Task: estimate the PBEsol result for LaRhGe3 (I4mm) (-1.5% biaxial strain in the (110) plane).
Answer: volume per atom 19.1 Å³/atom

Q: What does PET-OMat-S (machine-learned potential) give for NiPtAg2Cu4 (P4/mmm)?
A: The volume per atom is 13.6 Å³/atom.

Task: estimate the PBEsol result for Ru (at 8 GPa).
Answer: volume per atom 13.0 Å³/atom
In the lab, Ru (P63/mmc) at ambient pressure shows a volume of 13.57 Å³/atom (diffraction).

Q: What does AM05 give for NiSi2 (Fm-3m) (-1.5% biaxial strain in the (001) plane)?
A: The volume per atom is 12.8 Å³/atom.
Experiment gives unstrained NiSi2 (Fm-3m) a volume of 13.17 Å³/atom (diffraction).

Task: estimate the TPSS result for BiSb (F-43m).
Answer: volume per atom 45.2 Å³/atom

Q: What does WC give for CaSnO2Se (Amm2) (at 10 GPa)?
A: The volume per atom is 15.9 Å³/atom.

Q: What does PBE+U give for K2NaV3F12 (R-3m)?
A: The volume per atom is 16.5 Å³/atom.

Task: estimate the PET-OMat-S (machine-learned potential) result for CuAu-I-type PtMn (remark: doubtful: it relaxed to a cell whose proportions differ from the given one's by over 8%).
Answer: volume per atom 15.0 Å³/atom
Experimentally, it has a volume of 14.66 Å³/atom (diffraction).

Q: What does MS2 give for LuNi2B2C (I4/mmm)?
A: The volume per atom is 10.3 Å³/atom.

Q: What does r²SCAN+D3(BJ) give for GeSi2O6 (C222) ((001) biaxial strain, ε = +2.25%)?
A: The volume per atom is 14.6 Å³/atom.

Task: estimate the PW91 result for MgCdSTe (P3m1) (+2% biaxial strain in the (0001) plane).
Answer: volume per atom 30.5 Å³/atom

Task: estimate the WC result for NiCu4 (C2/m).
Answer: volume per atom 11.0 Å³/atom

Q: What does SevenNet-l3i5 (machine-learned potential) give for Li4MoFe3P4 (Amm2) ((100) biaxial strain, ε = -2%)?
A: The volume per atom is 13.8 Å³/atom.

Q: What does EAM (force field) give for CoNi6Cu (P4/mmm) (-1.6% uniaxial strain along [001])?
A: The volume per atom is 11.0 Å³/atom.

Task: estimate the PBE+D3(BJ) result for orthorhombic SiS2 (Ibam).
Answer: volume per atom 23.7 Å³/atom
As measured, it has a volume of 24.65 Å³/atom (diffraction).

Q: What does PBEsol give for Ge2SiC2 (R3m)?
A: The volume per atom is 13.1 Å³/atom.